Simulation summary

We ran vdW-DF-cx on RuOCl2 (space group Immm, orthorhombic) and found that its theoretical bandgap is 0.00 eV.

We ran SevenNet-0 (machine-learned potential) on the Fe-Rh-Al compound FeRhAl2 (space group P4/mmm, tetragonal) (remark: without LO-TO splitting) and found that its highest Γ-point phonon frequency is 337 cm⁻¹.

When yttrium tin telluride (Y2SnTe4) (space group Cm, monoclinic) is calculated with LDA (remark: doubtful), the direction-averaged hole mass mh (harmonic mean) is 1.219 mₑ.

When the V-Ru compound V7Ru (space group I4/mmm, tetragonal) (-3% uniaxial strain parallel to [001]) is calculated with PBEsol, the volume is 12.7 Å3/atom.

When YTi2S4I (space group P4/mmm) (-1% biaxial strain in the (001) plane) is calculated with PET-OMAD-S (machine-learned potential), the volume is 24.3 Å3/atom.

When YClAt2 (space group R3m) is calculated with TASK, the electron effective mass is 0.95 mₑ.

We ran r2SCAN on Ni4B3 (space group Pnma) (at 9 GPa) and found that its a is 11.72 Å, its unit-cell parameter b is 2.950 Å, its unit cell dimension c is 6.448 Å, its calculated density is 7.959 g/cm3, its mean NN distance is 1.968 Å and its minimum first-shell coordination distance d_min of Ni is 1.987 Å. In experiments on Ni4B3 (Pnma), a = 11.954, b = 2.982, c = 6.568 Å (diffraction, on the paper's own axes). In experiments on Ni4B3 (o-Ni4B3, orthorhombic, Pnma) at ambient pressure, the density is 7.55 g/cm³.

When calcium indium arsenide (CaIn4As2) (space group C2/m, monoclinic) is calculated with PBEsol, the N(E) within ~0.2 eV of EF is 0.377 states/eV per atom.

We ran r2SCAN+D3(BJ) on magnesium tin oxide (MgSn3O4) (space group P4mm, tetragonal) (at a pressure of 1 GPa) and found that its a is 3.813 Å, its unit cell dimension c is 9.172 Å, its calculated density is 5.534 g/cm3, its mean NN distance is 2.118 Å, its minimum first-shell coordination distance d_min of Sn is 2.190 Å and its maximum first-shell Sn–neighbour separation r_max is 2.251 Å.

When the Ta-Mo-Fe compound Ta2MoFe (space group Fm-3m, cubic) is calculated with MACE-MPA-0 (machine-learned potential), the longitudinal wave velocity of the polycrystalline aggregate is 5.405 km/s, the transverse sound velocity vt of the polycrystalline aggregate is 2.683 km/s and the θD^el is 358.2 K.

We ran r2SCAN+D3(BJ) on copper bismuth selenide (Cu3BiSe4) (space group I-42m, tetragonal) and found that its N(E) within ~0.2 eV of EF is 0.559 states/eV per atom.

When lead calcium sulfide (PbCa3S4) (space group Cmmm, orthorhombic) is calculated with PBEsol, the volume is 23.3 Å3/atom.